DFT results

## α-SnO in P4/nmm
rev-vdW-DF2 results
density of electronic states g(E) within roughly 0.4 eV on either side of the Fermi level: 0.031 states/eV per atom

## AlB2-type tantalum diboride in P6/mmm, neutral H_i defect, simulation box of 24 atoms
PBEsol results
density of electronic states g(E) within roughly 0.4 eV on either side of the Fermi level: 0.306 states/eV per atom

## TaSiC2 in P3m1
RPBE results
density of electronic states g(E) within roughly 0.4 eV on either side of the Fermi level: 0.289 states/eV per atom

## NbW3S7Se in Pm, neutral V_S defect (site 7 of 7), simulation box of 24 atoms
GFN1-xTB (tight binding) results
density of electronic states g(E) within roughly 0.4 eV on either side of the Fermi level: 0.210 states/eV per atom

## bcc molybdenum
SCAN results
density of electronic states g(E) within roughly 0.4 eV on either side of the Fermi level: 0.565 states/eV per atom
isotropically averaged Drude plasma energy: 8.903 eV
orientationally averaged ρλ figure of merit: 6.100 10⁻¹⁶ Ω m²
lab value: plasma energy 5.78 eV (from infrared Drude fit, optical); Mo (Im-3m): product of resistivity and mean free path 7.7 10⁻¹⁶ Ω m² (film, 295 K, by Fuchs' model, Fuchs-Sondheimer fit of resistivity against thickness)

## Nb2S3Se in P3m1
GFN1-xTB (tight binding) results
density of electronic states g(E) within roughly 0.4 eV on either side of the Fermi level: 1.021 states/eV per atom

## Hf4CN3 in Pm-3m
LDA results
density of electronic states g(E) within roughly 0.4 eV on either side of the Fermi level: 0.249 states/eV per atom
enthalpy of mixing ΔH_mix from the Fm-3m end members HfN and HfC: -43.47 meV/atom

## TiIrO4 in Pmmm, P_O defect (next to 1 Ir and 2 Ti), 1 out of 16
PBE results
density of electronic states g(E) within roughly 0.4 eV on either side of the Fermi level: 0.328 states/eV per atom

## NbWS3Se in P3m1, neutral W_i defect, 24-atom supercell at +2% (0001) epitaxial strain
LDA results
remark: doubtful: the cells may differ in a second way, such as a distortion that only some of them made, so their differences needn't come from the stated change
density of electronic states g(E) within roughly 0.4 eV on either side of the Fermi level: 0.362 states/eV per atom

## HfZrTiN3 in Imm2
PBEsol results
density of electronic states g(E) within roughly 0.4 eV on either side of the Fermi level: 0.388 states/eV per atom

## Ti5Al2C3 in R-3m, B substituting for C (site 1 of 2), 16.7% B
PBE results
density of electronic states g(E) within roughly 0.4 eV on either side of the Fermi level: 0.443 states/eV per atom

## Ti4Si3Ge in P2/m, neutral V_Ti defect (site 1 of 2), simulation box of 32 atoms
PBE results
density of electronic states g(E) within roughly 0.4 eV on either side of the Fermi level: 0.629 states/eV per atom